| formula | symmetry | case | measured | method | result |
|---|---|---|---|---|---|
| C6H6BFO2 | P21/c | - | volume 10.13 Å³/atom (294 K, diffraction) | r²SCAN+D3(BJ) | volume per atom 9.3 A^3/atom |
| Rb2MnFeC6N6 | Fm-3m | - | - | AM05 | calculated band gap 0.00 eV |
| C₁₈H₁₀Cl₂N₂ | P2₁/c | - | - | LDA | calculated smallest direct gap 2.149 eV |
| Cu₄InSn₂Sb | Pmm2 | - | - | PBEsol | bulk modulus 89 GPa |
| HfMnRhIr | P4̄2m | - | - | SCAN+rVV10 | average DOS within approximately ±0.4 eV of the Fermi level 0.335 states/eV per atom; spin polarization P close to the Fermi level -4.45 %; max. atomic spin moment ms 4.072 μ_B |
| rhombohedral LaFeO₃ | - | +2% uniaxial strain along [11-20] | unstrained LaFeO3 (orthorhombic perovskite, Pnma): ordered moment 4.4 μB (for Fe, neutron diffraction) | r2SCAN | max. atomic spin moment ms 3.929 μ_B; uniaxial stress (tension positive) 4.986 GPa |
| BaPb₂ | P6/mmm | - | - | rev-vdW-DF2 | enthalpy of formation -0.41 eV per atom |
| HfNi₄Hg | F4̄3m | - | - | HSE06 | lowest zone-center optical phonon frequency (negative if imaginary) 110.8 cm-1 |
| Ta2SnS6 | P1 | Cm order | - | rVV10 | volume per atom 23.8 A^3/atom |
| Cs₆BiSbTe₆ | R3m | - | - | PET-OMAD-S (machine-learned potential) | enthalpy of formation -0.76 eV per atom |
| GeSb₂Te₄ | I4̄m2 | - | - | PET-OMAD-S (machine-learned potential) | volume per atom 30.6 A^3/atom |
| MgBeZn₂Se₄ | Aem2 | - | - | MACE-MPA-0 (machine-learned potential) | enthalpy of formation -0.85 eV per atom |